At the WC level, AgCuS (Cmcm, No. 63) ((001) biaxial strain, ε = +3%) shows a calculated bandgap energy of 0.29 eV. Experiment gives unstrained AgCuS (room-temperature orthorhombic (beta), Cmc21) a band gap of 0.9 eV (optical diffuse reflectance).

According to GFN1-xTB (tight binding), wurtzite GaAs (P63mc, No. 186) (uniaxial [1-100] strain of -2.4%, laterally clamped) has an E(ε) − E(0) of 4.354 meV per atom and a σ_uniaxial (tensile > 0) of -2.498 GPa.

According to DFT-PBE, Nb4MnSi (P4/mcc, No. 124) has a unit-cell edge length a of 6.240 angstrom and a lattice constant c of 5.094 angstrom.

At the DFT (LDA) level, a nanosheet of PdTaNbSe6 (biaxially strained in plane by +1.2%) shows a WF of 5.47 eV.

At the rev-vdW-DF2 level, Mo2N (R-3m) shows an E_form of -0.39 eV/atom. Experiment gives Mo2N (I41/amd) a formation enthalpy of -81.9 kJ/mol (at 298 K, by combustion calorimetry).

At the DFT-PBEsol level, a nanosheet of InSbTe3 (lattice fixed to that of BiSbTe3) shows a WF of 5.18 eV.

At the DFT-PBE level, hawleyite (CdS) shows a volume of 26.1 Å3/atom. When it is measured, the volume is 24.81 Å³/atom (diffraction).

At the PET-OMAD-S (machine-learned potential) level, ordered W0.5Mo0.5N (P3m1, No. 156) shows a G_Hill of 188.8 GPa, a Young's modulus E in the Hill approximation of 481.6 GPa, an elastic stiffness constant C11 of 563.2 GPa, an elastic stiffness constant C12 of 233.7 GPa, an elastic stiffness constant C13 of 241.4 GPa and an elastic stiffness constant C33 of 666.7 GPa.

According to PET-MAD-S 1.6 (machine-learned potential), HfWO4 (P4/mmm, No. 123) has a bulk modulus K of 274 GPa.

According to DFT (LDA), CsRbTeI6 (F-43m, No. 216) (+1.5% strain applied along the [001] axis) has an E(ε) − E(0) of 0.408 meV per atom and a σ_uniaxial (tensile > 0) of 0.216 GPa.

At the DFT-PBEsol level, a nanosheet of CoTiO2Br2 (uniaxially strained in-plane by -2%, normal to a shortest lattice vector) shows a largest on-site spin moment of 2.401 μ_B, an E(ε) − E(0) of 3.167 meV per atom and a 2D uniaxial stress σ (positive in tension) of -2.480 N/m.

According to PET-OMAD-S (machine-learned potential), LiSi2 (P-3m1) has a volume of 17.5 Å3/atom.

According to DFT-PBEsol, Fe2InO4 (R-3m, No. 166) ((0001) biaxial strain, ε = -1.5%) has a density of states within about 0.2 eV of the Fermi energy of 0.550 states/eV per atom, a spin polarization around the Fermi energy of -78.47 %, a largest on-site spin moment of 3.793 μ_B, an E(ε) − E(0) of 5.511 meV per atom and an average in-plane normal stress (+ tensile, − compressive) of -4.650 GPa.

According to DFT-PBEsol, Li2AgCl3 (Immm, No. 71) ((100) biaxial strain, ε = +1.6%) has a unit-cell edge length a of 3.616 angstrom, a b-axis lattice constant of 5.321 angstrom, a lattice constant c of 11.37 angstrom, a crystal density of 3.464 g/cm^3, an average nearest-neighbor distance ⟨dNN⟩ of 2.553 angstrom and a min. Li–1NN distance of 2.509 angstrom.

According to DFT (LDA), ordered Sc0.4In0.4Ga0.2N (R3m, No. 160) has a unit-cell edge length a of 3.177 angstrom, a lattice constant c of 38.16 angstrom, a crystal density of 6.859 g/cm^3, an average nearest-neighbor distance ⟨dNN⟩ of 2.212 angstrom, a min. In–1NN distance of 2.282 angstrom and a longest center-to-vertex distance in the In coordination polyhedron of 2.301 angstrom.

According to MACE-MPA-0 (machine-learned potential), TiCoSi (P-62m, No. 189) (-3% strain applied along the [1-100] axis) has an E(ε) − E(0) of 6.191 meV per atom and a σ_uniaxial (tensile > 0) of -5.224 GPa.